MACE-MPA-0 (machine-learned potential) gives La5SnTe4 [I4/m] a c$_{44}$ of 11.67 GPa, a Poisson's ratio (Hill) of 0.298, a longitudinal sound velocity v$_l$ (polycrystalline) of 3.605 km s⁻¹, a speed of sound (shear waves, polycrystal) of 1.933 km s⁻¹ and a Debye temperature Θ$_D$ from the average sound velocity of 197.5 K.

PBE0 predicts that Pb incorporated on the In sublattice (6-fold site) in barium indate [Ima2, orthorhombic] (sublattice concentration 1/8) (remark: doubtful: the moment doesn't fit the electron count, so bands are partly filled on this k-mesh) has a calculated largest energy gap near the Fermi level of 0.933 eV, a calculated energy separation between the highest filled and lowest empty states of 0.000 eV, a total magnetization of the cell of 0.750 μ_B and a largest local magnetic moment (spin contribution) of 0.149 μ_B. Measurements on Ba2In2O5 (Ima2) find an optical gap of 2.94 eV (at an unstated temperature, by diffuse reflectance spectroscopy, on a polycrystal).

DFT-r2SCAN predicts that TaCo$_4$Al$_3$ (100) [I4/mmm, tetragonal] (8.2 Å thick film) has an average nearest-neighbour interatomic distance of 2.462 Å, a geometric slab thickness excluding atomic radii of 6.201 Å and a closest atom–atom distance of 2.406 Å.

DFT-PBEsol predicts that RuRh$_2$Pt [I4/mmm, tetragonal] has a bulk modulus B$_0$ of 309 GPa.

DFT-PBEsol predicts that V$_5$Ir$_4$Pt (110) [P4/mmm, tetragonal] (7.7 Å thick film) has a WF of 4.92 eV.

WC gives Ca$_2$Zn$_2$SO$_3$ [Pmm2, orthorhombic] a volume per atom of 13.7 A^3/atom.

DFT-HSE06 predicts that the neutral In vacancy in La$_{10}$In$_3$Sb$_3$ [P-62m, hexagonal] (vs. pure elements, 32 atoms/cell) (remark: doubtful: it includes the strain energy of another functional's geometry) has a defect formation energy of 2.02 eV.

DFT (LDA) predicts that a sheet of SnGeSe2 [P21/c] (1 layer) has a hole conductivity effective mass (directional harmonic mean) of 0.249 m_0.

DFT-HSE06 gives PdNiIn3 [P-3m1] (remark: doubtful: it includes the strain energy of another functional's geometry) a ΔE$_f$ of -0.45 eV/atom.

LAK gives Cl incorporated on the S sublattice (next to 4 Mg) in Mg$_3$Cd$_3$S$_2$Se$_4$ [P3m1, trigonal] (sublattice concentration 1/8) (remark: doubtful: the moment doesn't fit the electron count, so bands are partly filled on this k-mesh) a calculated largest energy gap near the Fermi level of 1.717 eV and a calculated energy separation between the highest filled and lowest empty states of 0.000 eV.

r²SCAN+SOC gives Hg substituting for In in Ca5In2 [C2/c] (1 in 8) (remark: doubtful: it includes the strain energy of another functional's geometry) a substitution energy E$_{sub}$ of 0.17 eV.

DFT-HSE06 predicts that Zr$_2$Te (100) [C2/m, monoclinic] (22.8 Å thick film) has an average DOS within approximately ±0.2 eV of the Fermi level of 0.559 states/eV per atom.